Simulation summary

| Crystal | Space group | System | observed | Method | Result |
|---|---|---|---|---|---|
| Ba | P6/mmm | - | Ba (Im-3m): volume = 62.50 Å³/atom (5 K, diffraction) | PET-OMat-S (machine-learned potential) | average volume per atom 62.6 Å3/atom |
| Co3Fe4Ni | Pmm2 | +1% biaxial strain in the (010) plane | - | GGA-PBEsol | electronic DOS in a window of about ±0.2 eV centered on the Fermi energy 1.074 states/eV per atom; spin polarization near the Fermi level -54.37 %; largest local magnetic moment (spin contribution) 2.540 μB; mean biaxial stress (tension positive) 4.108 GPa |
| NbSSe | P-3m1 | - | - | PBE+D3(BJ) | electronic DOS in a window of about ±0.2 eV centered on the Fermi energy 0.887 states/eV per atom |
| stannic selenide | - | sheet | - | GGA-PBE | electron affinity (EA) 5.26 eV |